Computed values

* CsCl-type TlI (space group Pm-3m): PET-OMAD, harmonic, on a structure that the potential relaxed and DFT didn't frequency of the q = 0 transverse optical mode 30.0 1/cm; vs measured: zone-centre TO phonon = 52 cm⁻¹ (CsCl type)
* Cu₃CdTi₄O₁₂ (space group Im3̄): DFT-LDA volume per atom 9.7 Å3/atom; vs measured: volume = 10.09 Å³/atom (diffraction)